Computed values

tetragonal HZO (P-4m2, #115), +1.6% biaxial strain parallel to (001) by GGA-PBEsol (remark: doubtful) -> static dielectric constant ε_0 178.5 [expt.: Hf0.5Zr0.5O2 (alloy): static permittivity 61 (10 nm film, 1 kHz, zero bias, oxygen-deficient (0.1 s ozone dose), mixed orthorhombic/tetragonal, small-signal capacitance)]
monoclinic Al3Ga2P5 (C2, #5) by GGA-PBEsol -> static dielectric constant ε_0 11.3
cubic CuLiS (F-43m, #216), at 4 GPa by PBEsol+U -> static dielectric constant ε_0 9.3
zinc-blende aluminium phosphide, at 1.5 GPa by RPBE+D3 -> static dielectric constant ε_0 10.1 [expt.: AlP (zincblende, F-43m) at ambient pressure: static permittivity 9.8]
2H delafossite cuprous aluminate, at 15 GPa by GGA-PBEsol -> static dielectric constant ε_0 9.6 [expt.: CuAlO2 (R-3m) at ambient pressure: static permittivity 9.3 (single crystal, in the basal plane, infrared reflectance and fringe fit)]
orthorhombic GeO4Ti (Cmmm, #65), at 7.5 GPa by GGA-PBEsol (remark: doubtful) -> static dielectric constant ε_0 44.1
GeSi3O8 (C2/m) by GGA-PBEsol -> static dielectric constant ε_0 11.9
rhombohedral boron subphosphide (R-3m, #166), at 1.5 GPa by GGA-PBE -> static dielectric constant ε_0 7.8
Li3Sb (Fm-3m), on the lattice of Li3Bi by GGA-PBE -> static dielectric constant ε_0 29.5
orthorhombic HfO4Sn (Cmmm, #65), +2% uniaxial deformation along [100] by GGA-PBE -> static dielectric constant ε_0 18.7
cubic gallium(III) arsenide (F-43m, #216), in the unit cell of GaP by GGA-PBEsol -> static dielectric constant ε_0 13.3 [expt.: unstrained GaAs (cubic, F-43m): static permittivity 13.18]
fluorite CdF2 (Fm-3m), -3.6% biaxial strain in the (001) plane, other dimensions held by GGA-PBEsol -> static dielectric constant ε_0 7.0 [expt.: unstrained CdF2 (fluorite, Fm-3m): static permittivity 8.3]
rhombohedral AlGaO3 (R3c, #161), +2.4% biaxial strain parallel to (0001) by LDA -> static dielectric constant ε_0 13.1
monoclinic copper diphosphide (P2_1/c, #14), +2.4% strain along the [010] axis, no transverse cell relaxation by GGA-PBEsol (remark: doubtful) -> static dielectric constant ε_0 17.8
beta-Ge3N4 (P63/m), +1% biaxial strain in the (0001) plane by GGA-PBE -> static dielectric constant ε_0 10.3 [expt.: Ge3N4 (amorphous): static permittivity 8 (CVD film)]
rhombohedral scandium trifluoride (R-3c, #167) by GGA-PBEsol -> static dielectric constant ε_0 8.1